Within DFT (PBE), B2 PdIn is found to have a cell volume per atom of 18.0 Å3/atom. Within CHGNet 0.3.0 (machine-learned potential), SrNi₂Ge₂ (space group I4/mmm) is found to have a cell volume per atom of 17.8 Å3/atom. ordered Mg₀.₂₅Hg₀.₇₅S₀.₇₅Se₀.₂₅ (space group Pm) (-2% isotropic strain within the (001) plane) was studied in DFT (PBE), where its cell volume per atom equals 26.4 Å3/atom. Within PET-OMat-S (machine-learned potential), Mo₇CrN₈ (space group Cm) (-1% isotropic strain within the (001) plane) is found to have a cell volume per atom of 9.8 Å3/atom. Ga₂NSb (space group P3m1) was studied in DFT (PBEsol), where its cell volume per atom equals 18.0 Å3/atom. ordered Sn₀.₅Ge₀.₅Pb₇ (space group P4̄2m) was studied in PET-OMat-S (machine-learned potential), where its cell volume per atom equals 41.7 Å3/atom. Within PET-OMat-S (machine-learned potential), beta′-CdAg is found to have a cell volume per atom of 19.5 Å3/atom. Experiment gives it a volume of 18.46 Å³/atom (diffraction). In₂S (space group Pn3̄m) was studied in PET-MAD-S 1.6 (machine-learned potential), where its cell volume per atom equals 39.4 Å3/atom. Cs₂MoNaF₆ (space group Fm3̄m) (+1.2% isotropic strain within the (111) plane) was studied in PET-OMat-S (machine-learned potential), where its cell volume per atom equals 18.7 Å3/atom. Within rigid-ion Morse (force field), MgZn₂O₃ (space group C2/m) (C2/m chemical order, 44% hetero-pairs) is found to have a cell volume per atom of 9.2 Å3/atom. Within DFT-LDA, Na₃Sb (space group Pmm2) (P = 4 GPa) is found to have a cell volume per atom of 23.0 Å3/atom. In experiments on Na3Sb (P63/mmc) at ambient pressure, the volume is 29.48 Å³/atom (diffraction). Within PET-MAD-S 1.6 (machine-learned potential), CuGe₃Te₄ (space group Cmmm) (P = 4 GPa) is found to have a cell volume per atom of 23.3 Å3/atom.